{"formula": "stannite-type Cu₂ZnGeSe₄", "case": "selenium-site tin, 1/16 substitution", "xc": "r2SCAN+D3(BJ)", "computed energy separation between the highest filled and lowest empty states [eV]": 0.000}
{"formula": "Nb3CN2", "sg": "P-62m", "xc": "PET-OMAD-S (machine-learned potential)", "mean atomic volume [Å³/atom]": 11}
{"formula": "YZr₃Al₈", "sg": "R3m", "case": "neutral boron at an interstitial site, 36-atom supercell", "xc": "HSE06", "near-Fermi-level density of states (DOS, window half-width ≈ 0.4 eV) [states/eV per atom]": 0.324}
{"formula": "ordered Mg₀.₅Cd₀.₅Te", "sg": "Fdd2", "xc": "HSE06", "hole conductivity effective mass (directional harmonic mean) [m_e]": 0.336}
{"formula": "V₆MnRu", "sg": "Amm2", "case": "neutral vanadium-on-ruthenium antisite, 32-atom supercell, elemental reference states", "xc": "MACE-MPA-0 (machine-learned potential)", "formation energy E_f [eV]": 0.8}
{"formula": "Y₂V₂O₇", "sg": "Fd-3m", "case": "vanadium-site magnesium, 1/8 substitution", "xc": "r2SCAN+rVV10", "near-Fermi-level density of states (DOS, window half-width ≈ 0.4 eV) [states/eV per atom]": 0.191, "spin polarization P close to the Fermi level [%]": 99.78, "net spin magnetization integrated over the cell [μ_B]": 5, "maximum local spin moment [μ_B]": 0.826}
{"formula": "SrBi2O4", "sg": "C2/m", "expt.": "a = 19.301, b = 4.356, c = 6.105 Å (X-ray powder diffraction, on the paper's own axes)", "xc": "r2SCAN+rVV10", "length of lattice vector a [Å]": 19.22, "unit cell dimension b [Å]": 4.327, "unit cell dimension c [Å]": 5.992, "conventional unit-cell parameter β [deg]": 93.56}
{"formula": "Mn₂TiCrTe₆", "sg": "R3", "xc": "r2SCAN", "near-Fermi-level density of states (DOS, window half-width ≈ 0.4 eV) [states/eV per atom]": 0.492, "spin polarization P close to the Fermi level [%]": 15.50, "maximum local spin moment [μ_B]": 4.297}